Computed values

Pb<sub>2</sub>SSe (R-3m, No. 166) | DFT-PBE | volume 29 Å³/atom
ilmenite-type CdSnO<sub>3</sub>, -1.5% isotropic strain within the (0001) plane | DFT-PBEsol | lattice constant a 5.411 Å | lattice constant c 15.25 Å | density 7.193 g/cm³ | mean distance to the nearest neighbour 2.082 Å | shortest distance from O to its first shell of neighbours 2.048 Å | longest distance from O to its first shell of neighbours 2.217 Å; vs measured: unstrained CdSnO3 (ilmenite, R-3): a = 5.454, c = 14.968 Å; unstrained CdSnO3 (perovskite type, Pnma): density = 7.615 g/cm³ (X-ray cell volume)
rock-salt RbBr (Fm-3m), +1.5% biaxial strain in the (110) plane | PBE0@PBE | calculated smallest direct gap 5.997 eV; vs measured: unstrained RbBr (NaCl structure, Fm-3m): band gap = 7.2 eV
WHf<sub>2</sub>SiO<sub>8</sub> (Pm, No. 6), pressurized to 1.5 GPa | vdW-DF-C09 | density of states within about 0.4 eV of the Fermi level 0.236 states/eV per atom
WMoO<sub>6</sub>, two-dimensional crystal | GLLB-SC | mean electron mass 0.59 m_e
InGaPAs (P-4m2, No. 115), +0.75% isotropic strain within the (001) plane | DFT-PBEsol | lattice constant a 4.099 Å | lattice constant c 11.49 Å | density 4.995 g/cm³ | mean distance to the nearest neighbour 2.474 Å | shortest distance from Ga to its first shell of neighbours 2.411 Å | longest distance from Ga to its first shell of neighbours 2.470 Å
SnO, two-dimensional crystal, -1.6% in-plane biaxial strain | HSE06@PBE | calculated band gap 3.2 eV
WMoS<sub>4</sub>, two-dimensional crystal | DFT-PBEsol | ionization energy 5.8 eV
HfNbV2O8 (C2/m), -1.2% biaxial strain in the (100) plane | RPBE | calculated band gap 0.0 eV
Ba<sub>2</sub>ZrTiO<sub>6</sub> (Pmm2, No. 25) | DFT (r2SCAN) | lattice constant a 4.117 Å | lattice constant b 8.141 Å | lattice constant c 4.175 Å | density 6.048 g/cm³ | mean distance to the nearest neighbour 2.146 Å | shortest distance from Ba to its first shell of neighbours 2.822 Å
TiWO<sub>5</sub> (Pmc2<sub>1</sub>, No. 26) | DFT-PBEsol | calculated smallest direct gap 0.867 eV
ilmenite-type ZnTiO<sub>3</sub>, -2.4% isotropic strain within the (11-20) plane | MACE-MPA-0 (machine-learned potential) | volume 10 Å³/atom
HgSe (P3<sub>2</sub>21, No. 154) | DFT-PBE (remark: doubtful) | static permittivity 19; vs measured: HgSe (phase not stated): static permittivity = 25.6 (298 K, at 10 kHz-1 MHz)
HfTiN<sub>2</sub> (P4/mmm, No. 123) | DFT (r2SCAN) | volume 11 Å³/atom
In<sub>3</sub>P<sub>2</sub>As (Pmm2, No. 25) | DFT (r2SCAN) | energy of formation -0.4 eV/atom
Zn<sub>6</sub>S<sub>5</sub>Se (P3m1, No. 156), +1.5% biaxial strain in (0001), no Poisson relaxation | DFT-PBEsol | mean electron mass 0.15 m_e
NbVO4 (I41md) | DFT-PBE | net moment 0.3 μB/atom
Rb6InAlO6 (Cm) | SevenNet-l3i5 (machine-learned potential) (remark: without LO-TO splitting) | top optical phonon 654 cm-1
BiSc<sub>2</sub>N<sub>3</sub> (Immm, No. 71) | hybrid DFT (HSE06) | calculated smallest direct gap 1.671 eV
RbMnP3O9 (R3) | DFT (r2SCAN) | largest spin moment on one atom 4.600 μB
CuGaW<sub>2</sub>O<sub>8</sub> (C2/c, No. 15), +1% isotropic strain within the (100) plane | PBE0 | calculated smallest direct gap 2.647 eV
AlN (P6<sub>3</sub>/mmc, No. 194), [11-20] axis strained uniaxially by +0.75% | DFT-PBEsol | volume 9 Å³/atom; vs measured: unstrained AlN (P63mc): volume = 10.43 Å³/atom (diffraction)
HfTiO<sub>4</sub> (P-42<sub>1</sub>m, No. 113), same cell size and shape as HfSnO<sub>4</sub> | r2SCANh | calculated smallest direct gap 3.537 eV
BAs (Fmm2, No. 42) | DFT (LDA) | volume 18 Å³/atom; vs measured: BAs (F-43m): volume = 13.63 Å³/atom (diffraction)